Simulation summary

According to HSE06 hybrid DFT, greenockite (cadmium(II) sulfide) has a calculated band-gap energy of 2.28 eV. As measured, it has a band gap of 2.58 eV (at 1.3 K).
At the DFT-LDA level, SiGe (P6_3/mmc) shows a mean atomic volume of 17.2 Å3/atom.
At the DFT (PBE) level, β-Pd3Mg shows a mass per unit volume of 9.133 g/cc, an average nearest-neighbor distance of 2.806 angstrom, an a-axis length of 3.968 angstrom and an average nearest-neighbor distance at the 12-coordinate Mg site of 2.806 angstrom.
At the DFT (PBEsol) level, Pb2Rh (I4/mcm) shows an electronic density of states near the Fermi level (within about 0.2 eV) of 0.521 states/eV per atom.